DFT (r2SCAN) run on D022 vanadium trialuminide, Mg_Al (site 1 of 2), substitution level 1/27 finished: a = 3.757 Å, c lattice constant = 8.256 Å, doped-site bond distance d_avg, averaged over the 12 nearest neighbours = 2.772 Å, change in average atomic volume = 0.843 %
DFT (r2SCAN) run on Cd₂GeAs₄ (Pnma), Pb_As (3-fold site), substitution level 1/16 finished: a = 7.247 Å, cell length b = 7.564 Å, c lattice constant = 12.81 Å, doped-site bond distance d_avg, averaged over the 3 nearest neighbours = 2.730 Å, change in average atomic volume = 1.129 %
DFT (r2SCAN) run on TaFe₄Au (F4̄3m), Cd_Au, substitution level 1/4 finished: a = 6.865 Å, doped-site bond distance d_avg, averaged over the 16 nearest neighbours = 2.884 Å, change in average atomic volume = 0.531 %
DFT (r2SCAN) run on ordered Ag₂S₀.₅Se₀.₅ (P4mm), Zn_Ag, substitution level 1/16 finished: a = 5.795 Å, c lattice constant = 4.122 Å, doped-site bond distance d_avg, averaged over the 6 nearest neighbours = 2.682 Å, change in average atomic volume = -2.012 %
r2SCAN+D3(BJ) run on InTeH (P1), Cd_In (site 2 of 2), substitution level 1/8 finished: a = 4.386 Å, cell length b = 4.392 Å, c lattice constant = 10.39 Å, doped-site bond distance d_avg, averaged over the 4 nearest neighbours = 2.808 Å, change in average atomic volume = -3.460 %
DFT (r2SCAN) run on ordered Hg₀.₅Zn₀.₅Te (P1), Cd_Zn (site 1 of 3), substitution level 1/6 finished: a = 4.490 Å, cell length b = 7.384 Å, c lattice constant = 11.95 Å, doped-site bond distance d_avg, averaged over the 4 nearest neighbours = 2.817 Å, change in average atomic volume = 1.812 %
r2SCAN+D3(BJ) run on ordered HfSe₁.₇₅Te₀.₂₅ (P3m1), Sb_Se (site 6 of 7), substitution level 1/21 finished: a = 3.776 Å, c lattice constant = 25.21 Å, doped-site bond distance d_avg, averaged over the 3 nearest neighbours = 2.881 Å, change in average atomic volume = 0.218 %
DFT (r2SCAN) run on NiSbO2 (C2221) finished: a = 5.171 Å, cell length b = 8.566 Å, c lattice constant = 4.924 Å
DFT-PBEsol run on L12 Ni₃Fe (Pm3̄m), Ru_Ni, substitution level 1/24 finished: a = 3.500 Å, doped-site bond distance d_avg, averaged over the 12 nearest neighbours = 2.503 Å, change in average atomic volume = 0.995 %
hybrid DFT (HSE06) run on BaTlO6I (P312) finished: a = 5.552 Å, c lattice constant = 5.615 Å
DFT (r2SCAN) run on CsZn4PAs2 (P4/mmm) finished: a = 4.133 Å, c lattice constant = 10.57 Å, mass density = 5.293 g/cm³, average nearest-neighbor distance = 2.652 Å, mean nearest-neighbour (NN) distance of zinc for a coordination number of 4 = 2.532 Å
DFT (r2SCAN) run on V₃Pt₄Ni (Pmmm) finished: a = 3.803 Å, cell length b = 3.810 Å, c lattice constant = 7.594 Å
DFT (r2SCAN) run on NiFe₂Se₄ (C2/m) (remark: doubtful) finished: a = 12.61 Å, cell length b = 3.567 Å, c lattice constant = 6.221 Å, mass density = 6.489 g/cm³, average nearest-neighbor distance = 2.476 Å, lattice parameter β (conventional cell) = 117.1 degrees [experiment: b = 3.54 Å (X-ray diffraction, on the paper's own axes)]
DFT (r2SCAN) run on Ga₃AlN₃As (Pm), Sn_Ga (site 4 of 6), substitution level 1/12 finished: a = 8.263 Å, cell length b = 3.302 Å, c lattice constant = 8.330 Å, doped-site bond distance d_avg, averaged over the 4 nearest neighbours = 2.470 Å, change in average atomic volume = 4.607 %
hybrid DFT (HSE06) run on chalcopyrite cadmium silicon arsenide finished: a = 8.365 Å, cell length b = 8.364 Å, c lattice constant = 10.95 Å, mass density = 5.037 g/cm³, average nearest-neighbor distance = 2.435 Å, mean nearest-neighbour (NN) distance of cadmium for a coordination number of 4 = 2.651 Å [experiment: a = 5.884, c = 10.882 Å (chalcopyrite, 298 K), density 5.12 g/cm³ (chalcopyrite, X-ray density, X-ray diffraction)]
DFT-PBEsol run on Rh₂CoSe₆, (100)-oriented slab, roughly 9 angstroms thick, using the ordered phase's crystallographic axes finished: a = 3.650 Å, cell length b = 4.821 Å, average nearest-neighbor distance = 2.393 Å, thickness d from the bottommost to the topmost atom = 7.603 Å